Calculated properties

Crystal & Space group & Case & Functional & Remark & Result & experiment \\
\hline
CHfN$_2$Nb$_2$ & C2/c, no. 15 & - & PET-OMat-S (machine-learned potential) & - & volume 11.5 Å³/atom & - \\
Al$_3$As$_3$GaSb & Pmm2, no. 25 & - & GGA-PBEsol & - & lowest optical phonon at the zone centre (negative if imaginary) 58.14 cm⁻¹ & - \\
Mo$_2$TaW$_3$ & Cm, no. 8 & under uniaxial strain of -3% in the [010] direction & LDA & - & volume 15.4 Å³/atom & - \\
Al$_4$NiPd & P4/mmm, no. 123 & - & LDA (VWN) & - & density of states within about 0.2 eV of the Fermi level 0.456 states/eV per atom & - \\
AlGa$_2$P$_3$ & I$\bar{4}$m2, no. 119 & - & GGA-PBEsol & - & shear modulus (Hill average) 50.55 GPa; Young's modulus (Hill average) 126.7 GPa; elastic constant C11 162.3 GPa; elastic constant C12 32.23 GPa; elastic constant C13 62.20 GPa & - \\
AsH$_6$Na$_3$O$_7$ & R3, no. 146 & - & MACE-MPA-0 (machine-learned potential) & without LO-TO splitting & top optical phonon 3155 cm-1 & - \\
Al$_2$N$_5$ScY$_2$ & R3m, no. 160 & in the ScIn$_2$Al$_2$N$_5$ lattice & MS2 & - & hole mass (harmonic mean over directions) 3.419 m_e & - \\
Pb2SiGe3 & P3m1 & - & PET-OMat-S (machine-learned potential) & - & bulk modulus 44 GPa & - \\
S$_3$SeTi$_2$ & - & 2D sheet & PBEsol+SOC & - & electron affinity 5.91 eV & - \\
CdGa$_4$O$_8$Zn & F$\bar{4}$3m, no. 216 & in the CdZnIn$_4$O$_8$ lattice & r²SCAN+rVV10 & - & calculated smallest direct gap 1.473 eV & - \\
PbSi$_2$ & C2/m, no. 12 & - & GGA-PBE & - & shortest distance from Pb to its first shell of neighbours 2.681 Å; longest distance from Pb to its first shell of neighbours 2.985 Å & - \\
VOS & Pmn21 & - & GGA-PBEsol & - & energy of formation -1.50 eV/atom & - \\
AlSb (aluminum antimonide) & - & - & GGA-PBE & without LO-TO splitting & top optical phonon 304 cm-1 & highest zone-centre phonon = 319 cm⁻¹ (infrared reststrahlen reflectivity) \\
Al$_4$TaTi & Imma, no. 74 & +1.6% (100) biaxial strain & SevenNet-0 (machine-learned potential) & - & volume 16.3 Å³/atom & - \\
C$_2$VZr & R$\bar{3}$m, no. 166 & under uniaxial strain of -1.2% in the [11$\bar{2}$0] direction & PET-OMAD-S (machine-learned potential) & - & volume 10.5 Å³/atom & - \\
Cu$_2$GaInTe$_4$ & I$\bar{4}$, no. 82 & - & GGA-PBEsol & - & mean distance to the nearest neighbour 2.594 Å; lattice constant a 6.085 Å; lattice constant c 12.19 Å; mean distance from the Te site to its 4 nearest neighbours 2.640 Å & - \\